Simulation summary

Task: estimate the r2SCAN+U result for BaMoO3 (P4/mmm).
Answer: crystallographic density Dx 6.86 g/cm3 and energy above the convex hull of competing phases -51 meV/atom
Experimentally, BaMoO3 (perovskite type, Pm-3m) has a density of 7.079 g/cm³ (X-ray cell volume).

Task: estimate the r2SCAN with the gap of HSE06, with independent particles result for Ba2BeTe3 (Pnma).
Answer: film extinction coefficient at 532 nm 0.01 and optical constant n of the film at a wavelength of 532 nm 2.81

Task: estimate the r2SCAN+rVV10 result for Ge2SbAs3 (Pmc21).
Answer: formation energy -0.1 eV per atom

Task: estimate the HSE06 result for beta-InSe (P63/mmc).
Answer: calculated minimum direct band gap 1.20 eV
In the lab, it shows a band gap of 1.34 eV (single crystal, 17 K, optical absorption edge).

Q: What does r2SCAN+U give for CsCoMn2O6 (C2/m) (temperature: 300)?
A: The Γ_4ph/Γ_total of heat-carrying phonons at 300 K (r2SCAN+U, BTE) is 6.8 % and the Λ50 (r2SCAN+U phonon BTE, 300 K) is 40.1 nm.

Q: What does an optimally tuned hybrid (PBE-based) give for Ag2TaNbO6 (R3)?
A: The tuned short-range Fock exchange fraction α is 42.5 % and the spread of the WF selected for tuning is 0.72 Å².

Q: What does r2SCAN give for Cs5ScWO4(BO3)2 (P21)?
A: The shear modulus is 10 GPa and the Young modulus is 26 GPa.

Q: What does r2SCANh give for actinium mononitride (AcN) (Fm-3m)?
A: The volume per atom is 21 Å3/atom.